cubic Laves phase HfW2: calculated and measured properties

Volume: calculated: HSE06 hybrid DFT 18.18 Å³/atom; DFT-LDA 17.49 Å³/atom; r2SCAN-L 18.32 Å³/atom; the RPA on the volume (on r2SCAN's orbitals) 17.98 Å³/atom; SCAN 17.78 Å³/atom; PET-OMAD-S (machine-learned potential) 17.91 Å³/atom; MACE-MPA-0 (machine-learned potential) 18.52 Å³/atom; PET-MAD-S 1.6 (machine-learned potential) 18.31 Å³/atom; optB88-vdW 18.31 Å³/atom; r2SCAN meta-GGA 18.19 Å³/atom; RPBE 18.78 Å³/atom; DFT (PBEsol) 17.88 Å³/atom; DFT (PBE) 18.42 Å³/atom; PET-OMat-S (machine-learned potential) 18.41 Å³/atom | experiment: 18.08 Å³/atom (diffraction); 18.28 Å³/atom (diffraction)
Density: calculated: r2SCAN+rVV10 16.75 g/cm³; DFT (PBE) 16.4 g/cm³; r2SCAN meta-GGA 16.61 g/cm³; DFT (PBEsol) 16.91 g/cm³ | experiment: 17.03 g/cm³ (Cu2Mg type); 16.8 g/cm³ (approximate)
Lattice constant a: calculated: DFT (PBE) 7.618 Å; r2SCAN meta-GGA 7.587 Å; DFT (PBEsol) 7.542 Å | experiment: 7.591 Å (diffraction); 7.594 Å (MgCu2 type); 7.599 Å (diffraction); 7.582 Å (diffraction)